MnFeCo6 [P4/mmm] by MACE-MPA-0 (machine-learned potential) (remark: without LO-TO splitting) → top optical phonon 217 cm⁻¹
wurtzite zinc sulphide by PBE+D3(BJ) (remark: without LO-TO splitting) → top optical phonon 341 cm⁻¹ [measured: ZnS (F-43m): highest zone-centre phonon = 277 cm⁻¹ (Raman scattering at room temperature)]